Calculated properties

We ran HSE06@PBE on SnPtS4 [C2/m] and found that its theoretical smallest direct gap is 1.977 eV.

When a neutral Te-on-Bi antisite defect in a sheet of Bi₂Sb₂SeTe₅ (20-atom simulation cell) is calculated with LDA (remark: doubtful), the workfunction is 4.79 eV.

When intermetallic Ba₃Sr₂Al₉ [#160] is calculated with LAK (remark: doubtful: it includes the strain energy of another functional's geometry), the ΔE_mix vs. R3̄m Sr₅Al₉ and R3̄m Ba₅Al₉ is 22.41 meV atom⁻¹.

We ran rigid-ion Morse (force field) on ordered Mg₀.₆Zn₀.₄O [#12] (remark: without LO-TO splitting) and found that its highest-frequency Γ mode without LO–TO splitting is 667 cm-1.

We ran r²SCAN on half-Heusler MgLiP [#216] and found that its lattice constant a is 5.976 Å. Measurements on it find a = 6.01 Å (cubic MgAgAs type (C1b, half-Heusler), X-ray powder diffraction).

When the rutile TiO₂ (110) surface [#136] (slab thickness = 6.4 Å) is calculated with MACE-MPA-0+D3(BJ) (machine-learned potential), the γ_surf is 0.62 J/m^2. As measured, TiO2 (rutile, P42/mnm) has a mean surface energy of 2.2 J/m² (anhydrous surface).

When Ga substituting for Si (site 2 of 3) in Ge3Si3N8 [Pm] (1 in 6) is calculated with revPBE+D3 (remark: doubtful: the moment doesn't fit the electron count, so bands are partly filled on this k-mesh), the theoretical maximum gap around the Fermi energy is 3.319 eV and the theoretical HOMO-LUMO energy gap ΔEHL is 0.000 eV.

We ran PBE+SOC on WS₂ (tungsten sulfide) [#194] and found that its theoretical band gap is 0.83 eV. In experiments on it, the band gap is 1.35 eV (2H, bulk).

We ran GGA-PBEsol on the NiAs-type AlAs (112̄0) surface (slab thickness = 7.5 Å) and found that its average nearest-neighbour interatomic distance is 2.583 Å, its film thickness t from the outermost nuclear positions is 6.982 Å and its minimum interatomic distance is 2.579 Å.

We ran PBEsol+D3 on the B2 RbI (110) surface (slab thickness = 12.3 Å) and found that its theoretical smallest direct gap is 3.337 eV. Experiment gives bulk RbI (Fm-3m) a band gap of 6.2 eV (at an uncertain temperature).

When Si substituting for As (site 1 of 2) in Pd2As [P31m] (1 in 9) is calculated with r²SCAN, the density of states within about 0.4 eV of the Fermi energy is 0.462 states/eV per atom.

When Cd substituting for In (4-fold site) in In2NAs [P3m1] (25% Cd) is calculated with GGA-PBE, the density of states within about 0.4 eV of the Fermi energy is 0.242 states/eV per atom.

When a (112̄0) slab of NaBiS₂ (sodium bismuth sulfide) [#166] (slab thickness = 6.0 Å) is calculated with GGA-PBE (remark: doubtful: it includes the strain energy of another functional's geometry), the γ_surf is 0.61 J/m^2.

When PtNi₂CoHf₂Si₄ [#8] is calculated with GGA-PBEsol, the average volume per atom is 13.8 A^3/atom.

We ran r²SCAN on a P dopant on a Se site in BaCu₂Se₂ (barium copper selenide) [#139] (1/10 substitution) and found that its lattice constant a is 4.051 Å, its c is 13.05 Å, its average of the 4 shortest interatomic distances from the doping site is 2.298 Å and its per-atom volume change ΔV/V0 is -0.499 %.

When a (100) slab of TiVO₄ (titanium vanadium oxide) [#65] (slab thickness = 9.6 Å) is calculated with LDA (remark: doubtful: differences from other cells or methods may come from unequal k-meshes, smearings or other settings), the highest spin magnetic moment among all atomic sites is 0.688 μ_B.

When the hexagonal-diamond Ge (101̄0) surface [#194] (H-terminated 6.9 Å slab) is calculated with HSE, the E_vac − E_VBM is 4.87 eV.

When orthorhombic NiSi [#62] is calculated with GGA-PBE, the average volume per atom is 12.2 A^3/atom. Experimentally, it has a volume of 12.15 Å³/atom (diffraction).

We ran MACE-MPA-0 (machine-learned potential) on the neutral Zr vacancy (5-fold site) in Zr₂TaNb₅N₅ (zirconium tantalum niobium nitride) [#25] (26-atom supercell, referenced to the pure elements) and found that its formation energy is 3.21 eV.

When the zinc-blende BN (110) surface (slab thickness = 9.0 Å) is calculated with LDA, the electron affinity χ is 4.70 eV. In experiments on BN (cubic, F-43m), the electron affinity is -0.3 eV.

We ran GGA-PBE on rhombohedral Sb [R-3m] (remark: doubtful: the k-mesh, or the interpolation on it, may be too coarse) and found that its density of states within about 0.4 eV of the Fermi energy is 0.183 states/eV per atom.

When the (101) surface of C16 Zr2Ni [I4/mcm] (6.1 Å film) is calculated with PET-OMAD-S (machine-learned potential), the γ_surf is 1.82 J/m^2.

We ran r2SCAN+D4 on neutral interstitial N in dhcp Al (48-atom simulation cell) and found that its density of states within about 0.4 eV of the Fermi energy is 0.330 states/eV per atom.

We ran GGA-PBEsol on a Mn dopant on a Cd site in ordered Cd₀.₅Hg₀.₅S [#8] (+0.8% equibiaxial strain parallel to (101̄0), Mn doping level 25%) and found that its cell spin magnetic moment is 4.992 μ_B and its highest spin magnetic moment among all atomic sites is 4.178 μ_B.

We ran LAK on the neutral Na vacancy in NaReO₄ (sodium rhenium oxide) [#15] (24-atom simulation cell) and found that its cell spin magnetic moment is 1 μ_B and its highest spin magnetic moment among all atomic sites is 0.099 μ_B.

When a (101̄0) slab of ZrN (zirconium nitride) [#194] (slab thickness = 5.5 Å) is calculated with GGA-PBE, the workfunction is 3.84 eV. In experiments on ZrN (Fm-3m), the work function is 3.9 eV.

When an O dopant on a F site in perovskite CdCsF₃ (doped with 16.7% oxygen) is calculated with HSEsol, the theoretical maximum gap around the Fermi energy is 2.424 eV, the theoretical HOMO-LUMO energy gap ΔEHL is 1.277 eV, the cell spin magnetic moment is 1 μ_B and the highest spin magnetic moment among all atomic sites is 0.781 μ_B.

We ran PET-MAD-S 1.6 (machine-learned potential) on the B₂NP (112̄0) surface [#160] (slab thickness = 5.8 Å) and found that its γ_surf is -0.03 J/m^2.

When a Pd dopant on a Zr site (site 1 of 2) in ordered Hf₀.₂₅Zr₀.₇₅O₂ [#71] (1/6 substitution) is calculated with HSE06@PBE (remark: doubtful), the theoretical maximum gap around the Fermi energy is 2.596 eV.

We ran r²SCAN on the (010) surface of PtPdMg2 [C2/m] (4.5 Å film) (remark: doubtful: it includes the strain energy of another functional's geometry) and found that its γ_surf is 1.28 J/m^2.

We ran GGA-PBE on the ordered Mg₂Si₀.₅Ge₀.₅ (112̄0) surface [#166] (slab thickness = 9.0 Å) and found that its γ_surf is 0.76 J/m^2.

We ran LDA on intermetallic Au₃Zn [#187] and found that its density of states within about 0.4 eV of the Fermi energy is 0.286 states/eV per atom.